First-principles data

crystal & space group & method & remark & result & observed \\
\hline
alpha-ferric oxide & R-3c & rVV10 & in its own antiferromagnetic order & net magnetic moment 0.00 μB per atom & saturation moment per atom = 0.002 μB (α (hematite), in a saturating field, along perpendicular to [111], weak ferromagnetic moment of canted antiferromagnet) \\
AuTeI & P2$_{1}$/c & B3LYP & it relaxed far from the starting structure & calculated least direct gap 2.08 eV & optical gap = 0.9 eV (approximate value, spectral reflectance) \\
B1 lanthanum phosphide & - & PBE & - & lattice constant a 6.053 Å & a = 6.025 Å (X-ray diffraction) \\
rhombohedral lanthanum aluminate & R-3c & optB86b-vdW & - & volume 10.9 Å³ per atom & volume = 11.05 Å³/atom (diffraction) \\
cubic cesium silver indium chloride & - & LDA & - & volume 26.5 Å³ per atom & volume = 28.68 Å³/atom (213 K, diffraction) \\
brownmillerite-type dicalcium ferrite & - & vdW-DF2 & - & lattice constant a 5.582 Å; lattice constant b 15.025 Å; lattice constant c 5.639 Å & a = 5.426, c = 5.597 Å (powder, 295 K, X-ray Rietveld refinement, on the paper's own axes) \\
osmium sesquisilicide & Pbcn & HSE06+D3 & - & calculated band gap 1.49 eV & band gap = 2.3 eV (direct, approximate) \\
C15 ZrZn2 & Fd-3m & RPBE & - & spin moment of Zr 0.60 μB & - \\
CsCl-type nickel monoaluminide & - & OFR2 & - & elastic constant C33 224 GPa; elastic constant C44 130 GPa; elastic constant C66 130 GPa & C44 = 112 GPa (B2, single crystal, 298 K) \\
Ba$_{5}$Ta$_{4}$O$_{15}$ & P-3m1 & PBE0 & of the electrons alone, at long wavelengths & refractive index 2.04; birefringence 0.102 & - \\
LuAg$_{2}$ & I4/mmm & PBEsol & - & formation energy -0.34 eV per atom & - \\
B33 ZrNi & Cmcm & PBE & - & formation energy -0.48 eV per atom & formation enthalpy = -101 kJ/mol (298 K, direct synthesis calorimetry) \\